Computed values

With HSE06@PBE, we obtain for cubic PbF2 (started as Aea2) a calculated band gap of 5.67 eV. When PbF2 (Fm-3m) is measured, the band gap is 5.0 eV (cubic). With PBE+U, we obtain for Ca2CoMoO6 (I4/m) a volume of 11.8 Å³ per atom. Calculations on ordered Ga0.75Al0.25P (Pmm2) (-1% uniaxial strain along [001]) with DFT (PBE) yield a lattice constant a of 3.907 Å, a lattice constant b of 7.810 Å, a lattice constant c of 5.446 Å, a density of 3.598 g/cm³, a mean distance to the nearest neighbour of 2.378 Å and a shortest distance from Al to its first shell of neighbours of 2.376 Å. With DFT-LDA, we obtain for Zn4GeSi3As8 (P-4) a hole mass (harmonic mean over directions) of 0.133 m_e. Calculations on HgS (P6_3/mmc) with DFT (r2SCAN) yield a density of states within about 0.2 eV of the Fermi level of 0.179 states/eV per atom, a mean Fermi velocity of 4.095 10⁵ m/s and an energy relative to the P63mc (form 1) structure of 231.5 meV/atom. Calculations on CoPdB (Ima2) with DFT (PBEsol) yield a density of states within about 0.2 eV of the Fermi level of 0.940 states/eV per atom, a spin polarisation near the Fermi level of -41.89 % and a largest spin moment on one atom of 0.636 μB. With DFT-LDA, we obtain for ordered Ga0.8Al0.2P (R3m) (-0.75% biaxial strain in the (0001) plane) a volume of 19.5 Å³ per atom. With MACE-MPA-0 (machine-learned potential), we obtain for NiGe (Pm-3m) an elastic constant C11 of 133.8 GPa, an elastic constant C12 of 109.4 GPa and an elastic constant C44 of -9.33 GPa. Calculations on SnSSe (P3m1) with PBE0 yield a calculated band gap of 1.86 eV. When SnSSe (alloy, P-3m1) is measured, the band gap is 1.59 eV (nanostructure, diffuse reflectance). With DFT (PBEsol), we obtain for rutile HfO2 (P42/mnm) a calculated band gap of 3.96 eV. Measurements on HfO2 (phase not stated) find a band gap of 5.9 eV. Calculations on Ba2OS (R-3m) (+2% biaxial strain in the (0001) plane) with HSE06@PBE yield a calculated band gap of 3.17 eV. With DFT-LDA, we obtain for rhombohedral Sb (R-3m) (-1% biaxial strain in the (0001) plane) (remark: without LO-TO splitting) a top optical phonon of 146 cm⁻¹. Experiment gives unstrained Sb (R-3m) a highest zone-centre phonon of 155.8 cm⁻¹ (single crystal, 7 K, femtosecond pump-probe reflectivity). With DFT (PBE), we obtain for CuRu2P2I2 (F-43m) (+0.5% uniaxial strain along [111]) a volume of 21.5 Å³ per atom. With DFT (PBE), we obtain for ordered W0.25Mo0.75N (C2/m) (remark: without LO-TO splitting) a top optical phonon of 608 cm⁻¹. Calculations on a sheet of Sb4Ga2Se6Te3 (+4% biaxial strain in its plane) with PBE+D3 (remark: doubtful) yield an ionization potential of 4.90 eV. With GW (G0W0@PBE), we obtain for ordered Sn0.5Ge0.5O2 (Pmn2_1) a calculated band gap of 2.06 eV. With MACE-MPA-0 (machine-learned potential), we obtain for Zr3Ta3Mo2Si4 (Amm2) (+3.6% shear strain between [100] and [001]) an energy relative to the unstrained cell of 7.476 meV/atom and a shear stress of 3.961 GPa. With DFT (r2SCAN), we obtain for NbTaCSi (R3m) a density of states within about 0.2 eV of the Fermi level of 0.631 states/eV per atom and a mean Fermi velocity of 5.156 10⁵ m/s. Calculations on Li4MnCo3O8 (C2/m) with PET-OMat-S (machine-learned potential) yield a volume of 8.5 Å³ per atom. With PBE+U, we obtain for Cs2K2Mn3O6 (C2/m) an energy of formation of -1.79 eV per atom. Calculations on Sc2Se3 (R-3m) with DFT-LDA yield a volume of 22.6 Å³ per atom. Calculations on Ag2CoF4 (Pbam) with DFT (r2SCAN) yield a largest spin moment on one atom of 2.760 μB. With DFT (PBE), we obtain for ordered Mg0.4Hg0.2Zn0.4Te (R3m) (R3m order with 25% unlike pairs) a volume of 33.0 Å³ per atom. With DFT (PBE), we obtain for PdRu (P4/mmm) a bulk modulus of 237 GPa.